## Cd3ZnTeSe3 (space group R3m)
PET-OMAD-S (machine-learned potential) results
formation energy: -0.52 eV per atom

## L12 FeNi₃ (space group Pm3̄m)
DFT-PBEsol results
magnetic moment: 1.16 μB per atom
observed: saturation moment per atom = 1.183 μB (magnetic induction)

## chalcopyrite CdSnAs₂, (110) face, d_slab = 4.3 Å
DFT-PBE results
ionization energy: 5.23 eV

## ordered In₀.₆Al₀.₂Ga₀.₂As (space group Cm), (010) face, d_slab = 4.2 Å
DFT-PBEsol results
surface energy: 0.51 J/m²

## Pt2Bi3Sb (space group R-3), (0001) surface, 7.9 Å film
DFT-r2SCAN results
surface energy: 0.66 J/m²

## Ga1 In2 N3 (space group P3m1), Pb replacing Ga (Pb_Ga) (site 1 of 2), 1 out of 6
DFT-PBE results
remark: doubtful: it includes the strain energy of another functional's geometry
substitution energy: 2.36 eV

## Co3 Cu1 Ni4 (space group P3m1), Pd replacing Ni (Pd_Ni) (site 4 of 4), dopant: Pd, 25%
DFT-PBEsol results
lattice constant a: 2.517 Å
lattice constant c: 16.27 Å
mean distance from the doped site to its 12 nearest neighbours: 2.577 Å
change in volume per atom: 6.241 %

## ordered Sr₂Zr₀.₅Ti₀.₅MnO₆ (space group I4/mmm)
DFT-PBEsol results
remark: not the ground state
largest spin moment on one atom: 2.541 μB

## Br5 Cl1 K2 W1 (space group I4mm)
DFT-r2SCAN results
formation energy: -1.31 eV per atom

## Al1 N1, (101̄0) face, d_slab = 5.4 Å
PBE+D3 results
electron affinity: 3.11 eV
observed: Al1 N1 (P63mc): electron affinity = 1.9 eV

## MgSiO3 (space group C2/m)
DFT-PBE results
lattice constant a: 10.79 Å
lattice constant b: 2.829 Å
lattice constant c: 6.379 Å
density: 3.546 g/cm³
mean distance to the nearest neighbour: 1.787 Å
β of the conventional cell: 105.1 °
observed: MgSiO3 (phase not stated): density = 3.192 g/cm³ (298 K, monoclinic crystals)

## Cd1 Cl8 Li2 Na4 (space group I4/mmm)
SevenNet-0+D3(BJ) (machine-learned potential) results
highest zone-centre vibration of the computed cell: 240.8 cm⁻¹